* EuAgAs (P63/mmc): r²SCAN volume per atom 23.7 Å³/atom; vs measured: volume = 23.86 Å³/atom (diffraction)
* RhCa2Rb3O6 (C2/m): r²SCAN VB effective density of states at 300 K 6.8e+20 cm⁻³, VB1–VB2 splitting in the spin channel of the VBM 0.82 eV, magnitude of the VBM offset between spin channels 0.36 eV
* Ir2MnZr3 (P4/mmm): r²SCAN modulus of elasticity in shear 42.0 GPa, Young's modulus (Y) 115 GPa, Poisson ratio 0.37, mass per unit volume 10.9 g/cm³, K 145 GPa, universal anisotropic index 1.4
* CuYBaO3 (Cmcm): r²SCAN electron effective mass for density of states calculations 4.3 m_e, effective density of states in the conduction band at 300 K 2.2e+20 cm⁻³, spacing of the two lowest CBs 0.16 eV, hole effective mass mh* 3.7 m_e, effective hole mass for density of states calculations 8.1 m_e, VB effective density of states at 300 K 5.7e+20 cm⁻³
* WAgSr2O6 (C2/m): HSE06 theoretical lowest direct bandgap 2.01 eV, theoretical E_gap with SO coupling 1.88 eV
* TaTi2BiO8 (C2/m): r²SCAN 5d-projected electron count per Ta site in the occupied bands 2.3, centroid of the occupied Ta 5d PDOS (E_VBM = 0) -4.50 eV, 2p-projected electron count per O site in the occupied bands 4.9, centroid of the occupied O 2p PDOS (E_VBM = 0) -3.16 eV
* CmHI2 (R3m): r2SCAN+rVV10 net magnetisation 0.00 μB per formula unit
* HfNbPd (P4/nmm): r²SCAN Fermi-level DOS including spin-orbit effects 0.73 per eV per atom